DFT results

Task: estimate the HSE06 result for Na$_{4}$MgHgF$_{8}$ (P-1, No. 2).
Answer: calculated E$_{g}$^dir 5.19 eV

Task: estimate the HSE06 result for chalcopyrite BeSiAs2 (I-42d).
Answer: calculated E$_{g}$^dir 1.66 eV

Task: estimate the HSE06 result for RhSbO$_{4}$ (I4$_{1}$md, No. 109).
Answer: calculated E$_{g}$^dir 2.18 eV

Task: estimate the HSE06 result for RbVB$_{2}$O$_{6}$ (Pmn2$_{1}$, No. 31).
Answer: calculated E$_{g}$^dir 3.97 eV

Task: estimate the r2SCAN+rVV10 result for NbOCl$_{3}$ (C2/c, No. 15).
Answer: calculated E$_{g}$^dir 2.08 eV

Task: estimate the HSE06 result for FeOCl-type ZrNCl.
Answer: calculated E$_{g}$^dir 2.92 eV
In the lab, ZrNCl (R-3m) shows a smallest direct gap of 3.4 eV (at an unstated temperature, by optical absorption).

Task: estimate the HSE06 result for Cs$_{2}$SiS$_{3}$ (C2/m, No. 12).
Answer: calculated E$_{g}$^dir 4.10 eV

Task: estimate the HSE06 result for Rb$_{4}$PtBi$_{2}$ (C2/m, No. 12).
Answer: calculated E$_{g}$^dir 0.22 eV